Tl$_2$O (thallous oxide), 2D sheet by SCAN -> electron affinity 3.91 eV
ordered Na$_{0.5}$Li$_{0.5}$Ta$_{0.5}$Nb$_{0.5}$O$_3$ (R3), SL with (m, n) = (1, 1) by MACE-MPA-0 (machine-learned potential) -> elastic constant C44 47.61 GPa, highest zone-centre vibration of the computed cell 896.0 cm⁻¹, Poisson's ratio (Hill average) 0.259, longitudinal speed of sound in a polycrystal 5.561 km/s, transverse speed of sound in a polycrystal 3.173 km/s, elastic Debye temperature 460.8 K
WO2, sheet by GGA-PBE -> ionization energy 6.51 eV
ordered Sn$_{0.5}$Ge$_{0.25}$Si$_{0.25}$ (P$\bar{4}$m2) by GGA-PBEsol -> lattice constant a 4.278 Å, lattice constant c 6.049 Å, density 5.072 g/cm³, mean distance to the nearest neighbour 2.612 Å, mean distance from Sn to its 4 nearest neighbours 2.620 Å
titanium tantalum nitride TiTaN (Cmmm) by PET-OMat-S (machine-learned potential) -> volume 13.0 Å³/atom
tetragonal tungsten disilicide by GGA-PBE -> formation energy -0.34 eV/atom; vs expt.: formation enthalpy -0.318 eV/atom (MoSi2-type, C11b, 298 K)
GeScSbSe$_4$, 2D sheet, 180°-twisted bilayer, Se-on-Sb stacking by PBE+D3(BJ) -> lattice constant a 3.864 Å, mean distance to the nearest neighbour 2.673 Å, height between the outermost atoms 22.74 Å, spacing of the two layers' centres 12.84 Å
ZrSeTe, 2D sheet, 180°-twisted bilayer, Te-on-Zr stacking by GGA-PBE (remark: doubtful) -> electron affinity 5.11 eV
aluminum gallium oxide AlGaO$_3$ (Cm), SL with (m, n) = (2, 2) by HSE -> computed band gap 4.88 eV; vs expt.: AlGaO3 (alloy, R-3c): band gap 6.45 eV (film, XPS energy-loss onset)
ordered In$_{0.5}$Ga$_{0.5}$Sb (P3m1), SL with (m, n) = (1, 1) by PET-MAD-S 1.6 (machine-learned potential) -> transverse speed of sound in a polycrystal 2.105 km/s, elastic Debye temperature 219.6 K
intermetallic Zr$_6$AlSn (Pm$\bar{3}$) by PET-OMat-S (machine-learned potential) -> bulk modulus 93 GPa
ordered Pt$_3$Sb$_{0.5}$As$_{0.5}$ (I4mm), SL with (m, n) = (1, 1) by rSCAN -> computed band gap 0.00 eV
GaAlS3 (Cc) by PET-OMat-S (machine-learned potential) -> bulk modulus 28 GPa
barium bismuth antimonide Ba$_4$BiSb (P4/mmm), SL with (m, n) = (2, 2) by r²SCAN -> density 5.484 g/cm³, mean distance to the nearest neighbour 3.599 Å, lattice constant a 5.277 Å, lattice constant c 19.14 Å, mean distance from Bi to its 9 nearest neighbours 3.746 Å, mean distance from Sb to its 9 nearest neighbours 3.723 Å
intermetallic Co$_3$Ir (P6$_3$/mmc) by GGA-PBE -> lattice constant a 5.136 Å, lattice constant c 4.124 Å, density 13.01 g/cm³, mean distance to the nearest neighbour 2.524 Å, mean distance from Ir to its 12 nearest neighbours 2.563 Å
zirconium tungsten tin sulfide ZrWSn$_2$S$_8$ (C2/m) by LDA -> volume 21.7 Å³/atom
Si$_2$CGe (Pmn2$_1$) by GGA-PBEsol -> computed band gap 0.00 eV
Ta$_2$Nb$_4$C$_3$N$_3$ (Pc), SL with (m, n) = (2, 2) by MACE-MPA-0 (machine-learned potential) -> bulk modulus 323 GPa
Zn$_2$PBr, 2D sheet, 180°-twisted bilayer, Br-on-Zn stacking by RPBE (remark: doubtful: the gap is so narrow that the bands may be crossed or inverted) -> computed band gap 0.12 eV
PdPtGeSi (Pm), SL with (m, n) = (2, 2) by r²SCAN -> density 10.67 g/cm³, mean distance to the nearest neighbour 2.447 Å, lattice constant a 6.114 Å, lattice constant b 3.605 Å, lattice constant c 11.35 Å, β of the conventional cell 90.02 °
wurtzite magnesia by PBEsol+D3(BJ) -> mean electron effective mass 0.34 m_e
ordered Ba$_{0.5}$Sr$_{0.5}$Cd$_2$As$_2$ (P$\bar{3}$m1), SL with (m, n) = (2, 2) by GGA-PBE -> volume 27.4 Å³/atom
zirconium tin selenide ZrSnSe$_4$ (P2/m) by PBE+D3(BJ) -> formation energy -0.79 eV/atom
lanthanum yttrium rhodium arsenide LaYRh$_2$As$_2$ (Pmm2), SL with (m, n) = (2, 2) by PET-OMat-S (machine-learned potential) -> formation energy -1.09 eV/atom